PBEsol predicts that antifluorite K2O [Fm-3m] has a volume of 21.1 Å3/atom. Experimentally, it has a volume of 22.22 Å³/atom (diffraction). EAM (force field) predicts that fcc Pd (15 GPa) has a volume of 13.8 Å3/atom. Measurements on Pd (Fm-3m) at ambient pressure find a volume of 14.75 Å³/atom (diffraction).